Simulation summary

Formula  Symmetry  measured  Theory  Volume per atom [Å3/atom]
MgTa2O6  P42/mnm  volume = 11.38 Å³/atom (diffraction)  PBEsol  11